DFT results

## Ga7NSb6 in R3m
r2SCAN results
DOS within ~0.4 eV of EF: 0.111 states/eV per atom

## rutile HfO2 in P42/mnm
SCAN results
atomic volume: 12 A^3/atom
lab value: HfO2 (P21/c): volume = 11.53 Å³/atom (diffraction)

## ilmenite KSbO3
HSE06+D3(BJ)-ATM results
calculated energy gap: 4.2 eV

## AlB3N3P in Cm, +1% biaxial strain in the (001) plane
PBEsol results
remark: doubtful
effective mass of electrons: 0.74 mₑ

## CsPbBr2Cl in P4/mmm, biaxial ε∥ = +1.6%, (100) plane
r2SCAN results
lattice constant c: 5.749 Å
ρ: 4.310 g cm⁻³
average nearest-neighbour interatomic distance: 3.174 Å
d_min(Cl–first shell): 2.875 Å
maximum first-shell Cl–neighbour separation r_max: 2.875 Å
strain perpendicular to the (100) plane: -0.429 %

## wurtzite ZnSe in P63mc, biaxial ε∥ = -2.4%, (10-10) plane
HSE06@PBE results
calculated minimum direct band gap: 2.229 eV
lab value: unstrained ZnSe (wurtzite, P63mc): band gap = 2.83 eV

## TiSiO4 in P-6m2
PBEsol results
atomic volume: 21 A^3/atom

## β-SiC, [001] axis strained uniaxially by +1.2%
RPBE results
strain energy per atom: 1.484 meV per atom
applied uniaxial stress (σ > 0 for tension): 3.865 GPa

## PbI2, sheet, -1% biaxial strain in its plane
CHGNet 0.3.0 (machine-learned potential) results
remark: without LO-TO splitting
ω_max(Γ): 69 cm^-1

## Al2B3P5 in R3m
r2SCAN results
calculated minimum direct band gap: 1.564 eV

## Pb3Ge3Si4 in Imm2
PBE results
ρ: 5.771 g cm⁻³
average nearest-neighbour interatomic distance: 2.542 Å
cell parameter a: 4.116 Å
unit cell dimension b: 4.231 Å
lattice constant c: 31.45 Å
mean distance d_avg of the 4 nearest atoms from the Pb site: 2.819 Å

## HfSnSiGeO8 in Cm
PBE results
atomic volume: 12 A^3/atom

## RuCo5 in P2/m, [010] axis strained uniaxially by -0.5%
SevenNet-0 (machine-learned potential) results
atomic volume: 11 A^3/atom

## W3MoSe4Te4 in Cm
rSCAN results
remark: doubtful: it includes the strain energy of another functional's geometry
heat of formation: -0.3 eV atom⁻¹

## Zn3SeTe2 in P3m1
Stillinger-Weber (force field) results
lowest zone-center optical phonon frequency (negative if imaginary): 54.85 cm^-1

## BaGeO2, two-dimensional structure
HSE06 results
electron affinity (EA): 0.9 eV